Simulation summary

With G₀W₀@r2SCAN, we obtain for sulvanite copper niobium selenide [P-43m, no. 215] (r²SCAN-relaxed geometry) a calculated VBM–CBM gap of 2.3 eV. Measurements on it find a band gap of 2.17 eV (powder, diffuse reflectance edge).